Calculated properties

Compound & Symmetry & System & Functional & Calculated band-gap energy [eV] & experiment \\
\hline
tetragonal Ga$_{2}$In$_{5}$N$_{7}$ & I$\bar{4}$m2 & - & PBEsol+D3(BJ) & 0.00 & - \\
HfZrS3Te & P3m1 & +1.5% biaxial strain in the (0001) plane & LAK & 0.00 & - \\
monoclinic BiScO$_{3}$ & Cc & +1.5% (001) biaxial strain & HSE06 hybrid DFT & 4.04 & - \\
orthorhombic HfNa$_{2}$Rb$_{2}$S$_{4}$ & C222 & - & DFT (PBEsol) & 2.72 & - \\
B2 MnNi & - & - & PBEsol+DMFT & 0.00 & MnNi (L1_0, P4/mmm): band gap 0 eV (a metal, no gap) \\
delafossite silver indium oxide & - & uniaxially strained by +1% along [11$\bar{2}$0] & r2SCANh & 1.46 & unstrained AgInO2 (3-layer polytype, R-3m): band gap 2.05 eV (powder, diffuse reflectance) \\
orthorhombic Au$_{2}$Tl$_{2}$Se$_{3}$S & Amm2 & uniaxially strained by +1.2% along [010] & AM05 & 0.00 & - \\
orthorhombic NbHf$_{2}$VC$_{4}$ & Cmmm & in the VTa$_{2}$NbC$_{4}$ lattice & HSE12s & 0.00 & - \\